First-principles data

LDA predicts that PbSnCdCl6 (space group P312, trigonal) has an effective mass of electrons of 0.36 mₑ. rVV10 gives the (101) theta-CuAl2 surface (space group I4/mcm, tetragonal) (9.4-Å-thick slab) a theoretical band gap E_g of 0.00 eV. In experiments on bulk CuAl2 (CuAl2 type, I4/mcm), the band gap is 0 eV (a metal, no gap). LDA predicts that Al3In3P2Sb4 (space group P3m1, trigonal) (remark: doubtful: it includes the strain energy of another functional's geometry) has a formation enthalpy of -0.12 eV per atom. vdW-DF-C09 gives the (110) surface of alpha-MoSi2 (space group I4/mmm) (11.3 Å film) a surface formation energy of 2.71 J m-2. PBEsol predicts that Nb substituting for Ti in C54 TiSi2 (space group Fddd) (8.33% Nb) has a density of states N(E) averaged over approximately E_F ± 0.4 eV of 0.334 states/eV per atom. r2SCAN+rVV10 predicts that a neutral P antisite on the Cr site (PCr) in CrPS4 (space group C2/m, monoclinic) (supercell size: 36 atoms, reference: pure elements) has a formation energy E_f of 3.18 eV. PBEsol gives the (001) NbGaSi2 surface (space group P2_1, monoclinic) (5.0-Å-thick slab) a surface formation energy of 1.07 J m-2. PBEsol gives Hg4SeTe2S (space group Pm, monoclinic) a mean interatomic distance between tellurium and its 4 nearest neighbouring atoms of 2.805 Å and a mean interatomic distance between sulfur and its 4 nearest neighbouring atoms of 2.584 Å. r²SCAN gives a 2D slab of PtSn2SSe5 (space group Cm, monoclinic) (2L) (remark: doubtful) an E_vac − E_CBM of 4.62 eV. PBE gives Zn2TeS (space group P-4m2) a formation energy referenced to the F-43m phases of ZnTe and ZnS of 61.76 meV atom⁻¹. PBE gives CuCoMn2Sb2 (space group R3m, rhombohedral) a lattice parameter a of 4.204 Å and a cell length c of 20.62 Å. PBEsol gives Fe3Si (space group Fm-3m, cubic) a density of states N(E) averaged over approximately E_F ± 0.2 eV of 0.755 states/eV per atom, an average Fermi velocity of 2.629 10⁵ m/s, a DOS spin polarization near E_F of -16.02 % and a largest single-site spin moment (m_max) of 2.523 μ_B. In the lab, it shows an ordered moment of 1.2 μB (for Fe).